Simulation summary

Crystal	Space group	System	Theory	Theoretical smallest direct gap [eV]	experimental value
BiSbSeTe₂	Pm, monoclinic	freestanding sheet, 2 layers	HSE06 hybrid DFT	0.784	-
rhombohedral perovskite lanthanum aluminate	-	(112̄0) facet, 10.7 Å film	DFT (PBEsol)	3.731	bulk LaAlO3 (rhombohedral perovskite, R-3c): band gap 5.5 eV (single crystal, 300 K, VUV optical absorption)
LiBiCl4	C2/m	sheet, 2 layers	HSE06@PBE	4.055	-
Sn₃SSe₅	Cm, monoclinic	-	HSE06 hybrid DFT	1.461	Sn3SSe5 (alloy, P-3m1): optical gap 1.41 eV (300 K, piezoreflectance)